Simulation summary

When orthorhombic SnGe3Se3Te (Amm2) is calculated with HSE, the strong-absorption edge at α = 10 × 10⁴ cm⁻¹ is 1.149 eV, the power reflection coefficient at 589 nm is 61.89 %, the real refractive index (589 nm) is 5.392, the imaginary part of the refractive index at 589 nm is 3.967, the real refractive index (193 nm) is 1.242 and the imaginary part of the refractive index at 193 nm is 1.857.
We ran evGW@r²SCAN on perovskite cadmium titanium oxide (Pnma) and found that its strong-absorption edge at α = 10 × 10⁴ cm⁻¹ is 4.360 eV, its power reflection coefficient at 589 nm is 16.66 %, its real refractive index (589 nm) is 2.379, its imaginary part of the refractive index at 589 nm is 0.000, its real refractive index (193 nm) is 1.732 and its imaginary part of the refractive index at 193 nm is 1.507.
When 18R-zinc sulphide (R3m) is calculated with B1WC (remark: doubtful), the strong-absorption edge at α = 10 × 10⁴ cm⁻¹ is 4.472 eV and the imaginary part of the refractive index at 589 nm is 0.000.
When trigonal Al3B3N3SbP2 (P31m) (+1.5% (0001) biaxial strain) is calculated with evGW0@PBEsol, the strong-absorption edge at α = 10 × 10⁴ cm⁻¹ is 3.287 eV, the power reflection coefficient at 589 nm is 24.09 %, the real refractive index (589 nm) is 2.927, the imaginary part of the refractive index at 589 nm is 0.048, the real refractive index (193 nm) is 2.481 and the imaginary part of the refractive index at 193 nm is 1.668.
We ran GGA-PBEsol on monoclinic ZrNaPO5 (C2/c) (+3.6% (001) biaxial strain) and found that its strong-absorption edge at α = 10 × 10⁴ cm⁻¹ is 4.624 eV, its power reflection coefficient at 589 nm is 9.877 %, its real refractive index (589 nm) is 1.917, its imaginary part of the refractive index at 589 nm is 0.000 and its real refractive index (193 nm) is 1.706.
When MnGa2Se4 (I-4) (+1% uniaxial strain along [001], other dimensions held) is calculated with HSE, the strong-absorption edge at α = 10 × 10⁴ cm⁻¹ is 3.587 eV, the power reflection coefficient at 589 nm is 19.49 %, the real refractive index (589 nm) is 2.581, the imaginary part of the refractive index at 589 nm is 0.000, the real refractive index (193 nm) is 2.433 and the imaginary part of the refractive index at 193 nm is 1.737.
We ran rev-vdW-DF2 on rhombohedral Zr2PtS3Se3 (R3) and found that its strong-absorption edge at α = 10 × 10⁴ cm⁻¹ is 1.123 eV, its power reflection coefficient at 589 nm is 42.55 %, its real refractive index (589 nm) is 3.548, its imaginary part of the refractive index at 589 nm is 2.005, its real refractive index (193 nm) is 1.796 and its imaginary part of the refractive index at 193 nm is 1.777.
When trigonal cobalt trichloride (P-31m) is calculated with r²SCAN+rVV10, the strong-absorption edge at α = 10 × 10⁴ cm⁻¹ is 1.946 eV, the power reflection coefficient at 589 nm is 26.72 %, the real refractive index (589 nm) is 2.967, the imaginary part of the refractive index at 589 nm is 0.678, the real refractive index (193 nm) is 1.341 and the imaginary part of the refractive index at 193 nm is 1.185.
Experimentally, Mg2SiO4 (beta, Imma) at ambient pressure has a refractive index of 1.702 (mean index of birefringent phase). We ran r²SCAN on wadsleyite (magnesium orthosilicate) (Imma) (at 5 gigapascals) and found that its strong-absorption edge at α = 10 × 10⁴ cm⁻¹ is 7.427 eV, its power reflection coefficient at 589 nm is 6.355 %, its real refractive index (589 nm) is 1.674, its imaginary part of the refractive index at 589 nm is 0.000, its real refractive index (193 nm) is 1.900 and its imaginary part of the refractive index at 193 nm is 0.060.
When HfGeO4 (I41/a) is calculated with MN12-L, the strong-absorption edge at α = 10 × 10⁴ cm⁻¹ is 5.641 eV, the power reflection coefficient at 589 nm is 11.76 %, the real refractive index (589 nm) is 2.044, the imaginary part of the refractive index at 589 nm is 0.000, the real refractive index (193 nm) is 2.453 and the imaginary part of the refractive index at 193 nm is 0.336.
When rhombohedral AlNaS2 (R3m) is calculated with r²SCAN50, the strong-absorption edge at α = 10 × 10⁴ cm⁻¹ is 6.741 eV, the power reflection coefficient at 589 nm is 11.15 %, the real refractive index (589 nm) is 2.003, the imaginary part of the refractive index at 589 nm is 0.000, the real refractive index (193 nm) is 2.578 and the imaginary part of the refractive index at 193 nm is 0.079.
When La2BiAlO6 (I4/m) is calculated with B3LYP, the strong-absorption edge at α = 10 × 10⁴ cm⁻¹ is 4.834 eV, the power reflection coefficient at 589 nm is 13.92 %, the real refractive index (589 nm) is 2.190, the imaginary part of the refractive index at 589 nm is 0.000, the real refractive index (193 nm) is 2.996 and the imaginary part of the refractive index at 193 nm is 1.168.
We ran LC-ωPBE on orthorhombic Ca2CdPBi (Cmc21) and found that its strong-absorption edge at α = 10 × 10⁴ cm⁻¹ is 5.914 eV, its power reflection coefficient at 589 nm is 18.90 %, its real refractive index (589 nm) is 2.538, its imaginary part of the refractive index at 589 nm is 0.000, its real refractive index (193 nm) is 3.973 and its imaginary part of the refractive index at 193 nm is 0.472.
When unstrained Cu2ZnGeS4 (I-4) is measured, the refractive index is 2.65 (at 886 nm, variable-angle spectroscopic ellipsometry). We ran r²SCAN on kesterite CZGS (I-4) (uniaxially strained by -3% along [110]) and found that its strong-absorption edge at α = 10 × 10⁴ cm⁻¹ is 1.841 eV, its power reflection coefficient at 589 nm is 29.57 %, its real refractive index (589 nm) is 3.093, its imaginary part of the refractive index at 589 nm is 0.902, its real refractive index (193 nm) is 2.759 and its imaginary part of the refractive index at 193 nm is 1.458.
When MgPbP2 (I-42d) is calculated with r²SCAN, the strong-absorption edge at α = 10 × 10⁴ cm⁻¹ is 1.559 eV, the power reflection coefficient at 589 nm is 36.74 %, the real refractive index (589 nm) is 3.172, the imaginary part of the refractive index at 589 nm is 1.628, the real refractive index (193 nm) is 1.516 and the imaginary part of the refractive index at 193 nm is 2.173.
When Ba2BiSbO6 (R-3) (+0.5% biaxial strain in the (0001) plane) is calculated with GGA-PBEsol, the strong-absorption edge at α = 10 × 10⁴ cm⁻¹ is 2.724 eV, the power reflection coefficient at 589 nm is 20.16 %, the real refractive index (589 nm) is 2.630, the imaginary part of the refractive index at 589 nm is 0.000, the real refractive index (193 nm) is 2.171 and the imaginary part of the refractive index at 193 nm is 1.104.
We ran GGA-PBEsol on tetragonal Bi4Sr4K2RbCs (I4mm) (-0.8% (001) biaxial strain) and found that its strong-absorption edge at α = 10 × 10⁴ cm⁻¹ is 1.719 eV, its power reflection coefficient at 589 nm is 36.57 %, its real refractive index (589 nm) is 3.760, its imaginary part of the refractive index at 589 nm is 1.026, its real refractive index (193 nm) is 0.735 and its imaginary part of the refractive index at 193 nm is 1.123.
When Ge2SSeTe2 (P2) is calculated with HSE, the strong-absorption edge at α = 10 × 10⁴ cm⁻¹ is 2.213 eV, the power reflection coefficient at 589 nm is 37.13 %, the real refractive index (589 nm) is 4.106, the imaginary part of the refractive index at 589 nm is 0.233, the real refractive index (193 nm) is 1.919 and the imaginary part of the refractive index at 193 nm is 2.139.
When SnGeO2 (Pc) (+1% biaxial strain in the (010) plane) is calculated with r²SCAN+rVV10, the strong-absorption edge at α = 10 × 10⁴ cm⁻¹ is 3.204 eV, the power reflection coefficient at 589 nm is 21.23 %, the real refractive index (589 nm) is 2.709, the imaginary part of the refractive index at 589 nm is 0.011, the real refractive index (193 nm) is 1.634 and the imaginary part of the refractive index at 193 nm is 1.267.
We ran TASK on tetragonal magnesium telluride (P42/mnm) and found that its strong-absorption edge at α = 10 × 10⁴ cm⁻¹ is 5.329 eV, its power reflection coefficient at 589 nm is 11.40 %, its real refractive index (589 nm) is 2.019, its imaginary part of the refractive index at 589 nm is 0.000, its real refractive index (193 nm) is 2.873 and its imaginary part of the refractive index at 193 nm is 1.873.
When Y5Ga3N8 (C222) is calculated with DD-RSH-CAM, the strong-absorption edge at α = 10 × 10⁴ cm⁻¹ is 3.084 eV, the power reflection coefficient at 589 nm is 24.59 %, the real refractive index (589 nm) is 2.968, the imaginary part of the refractive index at 589 nm is 0.002, the real refractive index (193 nm) is 2.457 and the imaginary part of the refractive index at 193 nm is 1.391.
When unstrained TeO2 (P41212) is measured, the refractive index is 2.35. We ran HSE on alpha-TeO2 (P41212) (+1% biaxial strain in the (001) plane) and found that its strong-absorption edge at α = 10 × 10⁴ cm⁻¹ is 4.616 eV, its power reflection coefficient at 589 nm is 13.23 %, its real refractive index (589 nm) is 2.143, its imaginary part of the refractive index at 589 nm is 0.000, its real refractive index (193 nm) is 1.968 and its imaginary part of the refractive index at 193 nm is 1.218.
We ran TASK on tetragonal AlYO2S (P4mm) (-3.6% equibiaxial strain in (001), other strain components zero) and found that its strong-absorption edge at α = 10 × 10⁴ cm⁻¹ is 5.779 eV, its power reflection coefficient at 589 nm is 11.40 %, its real refractive index (589 nm) is 2.020, its imaginary part of the refractive index at 589 nm is 0.000, its real refractive index (193 nm) is 2.598 and its imaginary part of the refractive index at 193 nm is 0.352.
When triclinic AuScLu2O6 (P-1) (using the Lu2ScCuO6 cell parameters) is calculated with GGA-PBEsol, the strong-absorption edge at α = 10 × 10⁴ cm⁻¹ is 2.771 eV, the power reflection coefficient at 589 nm is 20.64 %, the real refractive index (589 nm) is 2.665, the imaginary part of the refractive index at 589 nm is 0.006, the real refractive index (193 nm) is 2.633 and the imaginary part of the refractive index at 193 nm is 1.286.
When Pb3Te2Br2 (C2/m) (+1.5% biaxial strain in the (001) plane) is calculated with r²SCAN, the strong-absorption edge at α = 10 × 10⁴ cm⁻¹ is 2.021 eV, the power reflection coefficient at 589 nm is 39.60 %, the real refractive index (589 nm) is 4.298, the imaginary part of the refractive index at 589 nm is 0.626, the real refractive index (193 nm) is 0.930 and the imaginary part of the refractive index at 193 nm is 1.115.
When Te2O2SeS (Pm) is calculated with HSE06+D3, the strong-absorption edge at α = 10 × 10⁴ cm⁻¹ is 3.209 eV, the power reflection coefficient at 589 nm is 24.80 %, the real refractive index (589 nm) is 2.984, the imaginary part of the refractive index at 589 nm is 0.000, the real refractive index (193 nm) is 1.553 and the imaginary part of the refractive index at 193 nm is 1.933.
When monoclinic CuLi2SbS4 (Pc) (+2% (001) biaxial strain) is calculated with HSE, the strong-absorption edge at α = 10 × 10⁴ cm⁻¹ is 2.413 eV, the power reflection coefficient at 589 nm is 23.03 %, the real refractive index (589 nm) is 2.845, the imaginary part of the refractive index at 589 nm is 0.026, the real refractive index (193 nm) is 2.585 and the imaginary part of the refractive index at 193 nm is 0.653.
When Cs2TiF2Br4 (C2/m) is calculated with HSEsol, the strong-absorption edge at α = 10 × 10⁴ cm⁻¹ is 3.104 eV, the power reflection coefficient at 589 nm is 9.203 %, the real refractive index (589 nm) is 1.871, the imaginary part of the refractive index at 589 nm is 0.000, the real refractive index (193 nm) is 1.446 and the imaginary part of the refractive index at 193 nm is 0.186.
We ran HSE on orthorhombic InAuS2 (Pna21) and found that its strong-absorption edge at α = 10 × 10⁴ cm⁻¹ is 3.154 eV, its power reflection coefficient at 589 nm is 21.88 %, its real refractive index (589 nm) is 2.758, its imaginary part of the refractive index at 589 nm is 0.000, its real refractive index (193 nm) is 2.406 and its imaginary part of the refractive index at 193 nm is 1.643.
When Si2PN3 (P21) is calculated with M11-L, the strong-absorption edge at α = 10 × 10⁴ cm⁻¹ is 3.221 eV, the power reflection coefficient at 589 nm is 21.55 %, the real refractive index (589 nm) is 2.733, the imaginary part of the refractive index at 589 nm is 0.000, the real refractive index (193 nm) is 2.681 and the imaginary part of the refractive index at 193 nm is 1.617.
We ran GGA-PBEsol on trigonal MgPbSrH6 (P3m1) and found that its strong-absorption edge at α = 10 × 10⁴ cm⁻¹ is 2.603 eV, its power reflection coefficient at 589 nm is 31.85 %, its real refractive index (589 nm) is 3.587, its imaginary part of the refractive index at 589 nm is 0.108, its real refractive index (193 nm) is 1.479 and its imaginary part of the refractive index at 193 nm is 1.777.
We ran r²SCAN on AuTlI4 (C2/m) (at 1 GPa) and found that its strong-absorption edge at α = 10 × 10⁴ cm⁻¹ is 1.235 eV, its power reflection coefficient at 589 nm is 26.04 %, its real refractive index (589 nm) is 1.991, its imaginary part of the refractive index at 589 nm is 1.350, its real refractive index (193 nm) is 1.455 and its imaginary part of the refractive index at 193 nm is 1.486.